First-principles data

Ga4BAs5 (I-4) by GFN1-xTB (tight binding) -> C44 47.38 GPa, ν_VRH 0.266, empirically predicted hardness H_V 5.729 GPa, aggregate compressional wave velocity V_P 4.795 km s⁻¹, polycrystalline shear wave velocity 2.709 km s⁻¹, Θ_D (elastic) 323.4 K
ordered Al0.5In0.375Ga0.125 (P4/mmm) by PET-OMat-S (machine-learned potential) (remark: doubtful: it relaxed to a cell whose proportions differ from the given one's by over 8%) -> C44 5.69 GPa, ν_VRH 0.442, aggregate compressional wave velocity V_P 3.390 km s⁻¹, polycrystalline shear wave velocity 1.093 km s⁻¹, Θ_D (elastic) 134.4 K
InGa2AlSb4 (P3m1) by PET-MAD-S 1.6 (machine-learned potential) -> C44 21.17 GPa, ν_VRH 0.266, empirically predicted hardness H_V 3.960 GPa, aggregate compressional wave velocity V_P 3.968 km s⁻¹, polycrystalline shear wave velocity 2.241 km s⁻¹, Θ_D (elastic) 237.4 K
Zr2TiRh (P4/mmm) by MACE-MPA-0 (machine-learned potential) -> C44 39.35 GPa, ν_VRH 0.365, aggregate compressional wave velocity V_P 5.001 km s⁻¹, polycrystalline shear wave velocity 2.307 km s⁻¹, Θ_D (elastic) 290.4 K
CrSi2 (P4/mmm) by PET-OMat-S (machine-learned potential) (remark: not the ground state) -> C44 101.7 GPa, ν_VRH 0.332, aggregate compressional wave velocity V_P 6.967 km s⁻¹, polycrystalline shear wave velocity 3.496 km s⁻¹, Θ_D (elastic) 488.9 K; vs experiment: CrSi2 (P6222): Poisson's ratio = 0.16 (single crystal), Debye temperature = 793 K (single crystal, from elastic constants, from the single-crystal elastic constants of Nakamura)
ordered Mg0.2Zn0.8Te (I-4) by MACE-MPA-0 (machine-learned potential) -> C44 25.46 GPa, highest phonon frequency at q = 0 for the cell used in the calculation 236.2 cm-1, ν_VRH 0.318, aggregate compressional wave velocity V_P 3.680 km s⁻¹, polycrystalline shear wave velocity 1.901 km s⁻¹, Θ_D (elastic) 202.2 K
Ga7AlAs7Sb (R3m) by PET-MAD-S 1.6+D3(BJ) (machine-learned potential) -> C44 35.32 GPa, ν_VRH 0.245, empirically predicted hardness H_V 5.939 GPa, aggregate compressional wave velocity V_P 4.735 km s⁻¹, polycrystalline shear wave velocity 2.750 km s⁻¹, Θ_D (elastic) 318.6 K
SrAuSi (P6_3/mmc) by MACE-MPA-0 (machine-learned potential) -> C44 29.02 GPa, ν_VRH 0.270, aggregate compressional wave velocity V_P 3.640 km s⁻¹, polycrystalline shear wave velocity 2.044 km s⁻¹, Θ_D (elastic) 232.3 K